formula & space group & theory & remark & result & lab value \\
\hline
Sc$_6$BiSb & P$\bar{6}$m2 & SevenNet-l3i5 (machine-learned potential) & - & elastic tensor component C$_{44}$ 23.10 GPa & - \\
Pt & Fm-3m & DFT (PBEsol) & - & elastic tensor component C$_{44}$ 81.09 GPa; VRH Poisson's ratio 0.391; polycrystalline longitudinal sound velocity 4.215 km s⁻¹; speed of sound (shear waves, polycrystal) 1.782 km s⁻¹; Θ$_D$ (elastic) 243.4 K & C44 = 77 GPa (extrapolated to 0 K), Poisson's ratio = 0.377, longitudinal speed of sound = 3.96 km/s (298 K), transverse speed of sound = 1730 m/s (293 K), Debye temperature = 233 K (calorimetric, low temperature) \\
InGaN2 & P-4m2 & PET-OMAD-S (machine-learned potential) & - & elastic tensor component C$_{44}$ 94.44 GPa; VRH Poisson's ratio 0.300; empirical-model Hv 10.56 GPa; polycrystalline longitudinal sound velocity 6.089 km s⁻¹; speed of sound (shear waves, polycrystal) 3.252 km s⁻¹; Θ$_D$ (elastic) 455.9 K & - \\
CsCl-type LiHg & - & DFT (PBEsol) & - & elastic tensor component C$_{44}$ 33.14 GPa; VRH Poisson's ratio 0.276; polycrystalline longitudinal sound velocity 2.650 km s⁻¹; speed of sound (shear waves, polycrystal) 1.474 km s⁻¹; Θ$_D$ (elastic) 189.3 K & - \\
In2GaSb3 & I-4m2 & DFT (PBE) & doubtful & elastic tensor component C$_{44}$ 26.89 GPa; VRH Poisson's ratio 0.277; empirical-model Hv 3.086 GPa; polycrystalline longitudinal sound velocity 3.513 km s⁻¹; speed of sound (shear waves, polycrystal) 1.952 km s⁻¹; Θ$_D$ (elastic) 199.2 K & - \\
PtZnGa$_2$ & P$\bar{3}$m1 & DFT (PBE) & - & elastic tensor component C$_{44}$ 34.88 GPa & - \\
copper & Fm$\bar{3}$m & DFT-LDA & - & elastic tensor component C$_{44}$ 98.44 GPa & C44 = 75.5 GPa (fcc, single crystal, 298 K) \\
GeSi$_3$C$_3$Sn & P3m1 & MACE-MPA-0 (machine-learned potential) & doubtful: it relaxed to a cell whose proportions differ from the given one's by over 8% & elastic tensor component C$_{44}$ 38.98 GPa; VRH Poisson's ratio 0.330; polycrystalline longitudinal sound velocity 6.257 km s⁻¹; speed of sound (shear waves, polycrystal) 3.150 km s⁻¹; Θ$_D$ (elastic) 433.6 K & - \\
Zr3VC2N2 & R3m & PET-OMAD-S (machine-learned potential) & - & elastic tensor component C$_{44}$ 174.0 GPa; VRH Poisson's ratio 0.241; polycrystalline longitudinal sound velocity 7.951 km s⁻¹; speed of sound (shear waves, polycrystal) 4.646 km s⁻¹; Θ$_D$ (elastic) 683.3 K & - \\
HfTiMoN$_3$ & P3m1 & PET-OMat-S (machine-learned potential) & - & elastic tensor component C$_{44}$ 166.8 GPa; VRH Poisson's ratio 0.345; polycrystalline longitudinal sound velocity 6.196 km s⁻¹; speed of sound (shear waves, polycrystal) 3.015 km s⁻¹; Θ$_D$ (elastic) 460.3 K & - \\
Rh2Bi & Fm-3m & DFT (PBEsol) & - & elastic tensor component C$_{44}$ 38.77 GPa; VRH Poisson's ratio 0.387; polycrystalline longitudinal sound velocity 4.143 km s⁻¹; speed of sound (shear waves, polycrystal) 1.778 km s⁻¹; Θ$_D$ (elastic) 223.6 K & - \\
Ta$_2$Nb$_2$WSi$_5$ & R$\bar{3}$m & PET-OMat-S (machine-learned potential) & - & elastic tensor component C$_{44}$ 95.99 GPa; VRH Poisson's ratio 0.356; polycrystalline longitudinal sound velocity 5.036 km s⁻¹; speed of sound (shear waves, polycrystal) 2.380 km s⁻¹; Θ$_D$ (elastic) 310.6 K & - \\